Ge2SSe (#26); r2SCAN+rVV10; unit-cell parameter a 3.706 Å; cell length b 4.494 Å; unit-cell edge length c 10.75 Å; calculated density 4.752 g/cc; nearest-neighbor distance averaged over all atoms 2.455 Å
SnMoS4 (#65), at 3 GPa; DFT (r2SCAN); V/N 20.5 Å³ per atom
Ca2SbVO6 (#87); DFT (LDA) (remark: doubtful: it includes the strain energy of another functional's geometry); formation energy -2.50 eV atom⁻¹
Hg3CdS4 (#156); DFT-PBE (remark: doubtful); formation energy -0.25 eV atom⁻¹
MnFe7 (#187); MACE-MPA-0 (machine-learned potential); V/N 10.2 Å³ per atom
Co3TeO6 (#146); DFT (r2SCAN) (remark: not the ground state); max. atomic spin moment m_s 2.551 μB; vs expt.: ordered moment 2.87 μB (for Co, 1.5 K, neutron powder diffraction)
PtSnS4 (#10), -2.25% biaxial strain in the (001) plane, other dimensions held; HSE06@PBE; theoretical energy band gap 1.11 eV
TiSiO4 (#216); B3LYP; theoretical energy band gap 5.93 eV
Cu2Na (#227), on the lattice of NaAg2; DFT-PBEsol; nearest-neighbor distance averaged over all atoms 2.934 Å; mean distance between the copper site and the 6 closest atoms 2.775 Å
Ga2AlScO6 (#8); mBJ; m_e* 0.48 m_0
Cd4GeSiO8 (#82); SevenNet-0 (machine-learned potential); stiffness matrix element C44 32.79 GPa
BiRuO3 (R3c); DFT-PBEsol; V/N 11.8 Å³ per atom
Cu2ClI (R-3m); MACE-MPA-0 (machine-learned potential) (remark: without LO-TO splitting); ω_max(Γ) 153 1/cm
CdAgLi2 (#216); DFT-PBEsol; formation energy -0.23 eV atom⁻¹
Sc4GeO8 (#12); DFT (LDA) (remark: doubtful); directionally averaged hole effective mass (harmonic mean) 6.512 m_0
Hg2SeTe (#115), on the lattice of Cd2SeTe; DFT-PBEsol; nearest-neighbor distance averaged over all atoms 2.690 Å; mean distance between the mercury site and the 4 closest atoms 2.717 Å
Sn3HfS2Se6 (#156); SevenNet-l3i5+D3(BJ) (machine-learned potential); V/N 24.9 Å³ per atom
rock-salt LaAs, -3% biaxial strain in the (001) plane, other dimensions held; DFT-PBEsol; elastic strain energy 34.66 meV per atom; ⟨σ_∥⟩ (tension positive) -6.949 GPa
Pt3Fe (#123), at 6 GPa; MEAM (force field); V/N 13.9 Å³ per atom; vs expt.: Pt3Fe (Pm-3m) at ambient pressure: volume 14.42 Å³/atom (diffraction)
In2Eu2O5 (#55); PBE+U; V/N 15.9 Å³ per atom
PbGeSSe (#26), -1.5% biaxial strain in the (010) plane; LAK (remark: doubtful: it relaxed to a cell whose proportions differ from the given one's by over 8%); theoretical energy band gap 1.33 eV
FeBi2LaO6 (#146), at 5 GPa; PBE0; theoretical energy band gap 3.91 eV
Ta2SnMnO8 (#12), spins alternating (010) planes; DFT-PBEsol; V/N 14.4 Å³ per atom
YAg4In (F-43m), -1.5% biaxial strain in the (001) plane, other dimensions held; DFT (LDA) (remark: doubtful); DOS near E_F (about ±0.2 eV) 0.074 states/eV per atom